Calculated properties

GGA-PBEsol run on AgGaS₂ (silver gallium sulfide) (P-4m2), at the lattice parameters of AgGaSe₂ (remark: doubtful: the gap is so narrow that the bands may be crossed or inverted) finished: theoretical electronic band gap = 0.08 eV [measured: unstrained AgGaS2 (I-42d): band gap 2.7 eV]
r2SCANh run on CaZnV2O7 (C2) finished: theoretical electronic band gap = 4.12 eV
r²SCAN run on NiCuAl2 (Cmme) finished: theoretical electronic band gap = 0.00 eV
v2-sregTM run on intermetallic VCo (Pm-3m), +3% [111] uniaxial strain finished: theoretical electronic band gap = 0.00 eV
M06-2X run on HfO2 (Pmn21), +1.12% shear strain between [100] and [010] finished: theoretical electronic band gap = 8.53 eV [measured: unstrained HfO2 (amorphous): band gap 5.7 eV (electron energy loss spectroscopy)]
r²SCAN run on triclinic Mg₂V₂O₇, -0.5% [010] uniaxial strain finished: theoretical electronic band gap = 3.10 eV
DD-RSH-CAM run on BiCrCl₆ (bismuth chromium chloride) (C2), at the lattice parameters of BiCrBr₆ finished: theoretical electronic band gap = 5.00 eV
HSE run on LiZn₂AlSe₄ (lithium zinc aluminum selenide) (I-4), at the lattice parameters of LiCd₂AlSe₄ finished: theoretical electronic band gap = 2.50 eV
HSE run on Ba₄MgO₅ (barium magnesium oxide) (I4/m) finished: theoretical electronic band gap = 3.62 eV
HISS run on ScPt5Sb (P4/mmm) finished: theoretical electronic band gap = 0.00 eV
vdW-DF3-opt1 run on RhCoZnAl (F-43m) finished: theoretical electronic band gap = 0.00 eV
r2SCAN+SOC run on Hf₂Nb₇C₆ (hafnium niobium carbide) (P1) finished: theoretical electronic band gap = 0.00 eV
mBEEF run on intermetallic Nb₃Mo₁₃ (Amm2) finished: theoretical electronic band gap = 0.00 eV
MS1 run on CdSiO₃ (R-3) finished: theoretical electronic band gap = 2.90 eV [measured: CdSiO3 (P21/c): band gap 5.1 eV (powder, 10 K, synchrotron UV-VUV luminescence excitation edge)]
HSE run on SiC (I-4) finished: theoretical electronic band gap = 1.73 eV [measured: SiC (6-layer polytype, P63mc): band gap 3.02 eV (an indirect gap, less the exciton's binding energy, at 4.2 K, by photoluminescence)]
SCAN+rVV10 run on C₄H₁₀N₄O₂ (P-1), under 4 GPa pressure finished: theoretical electronic band gap = 5.33 eV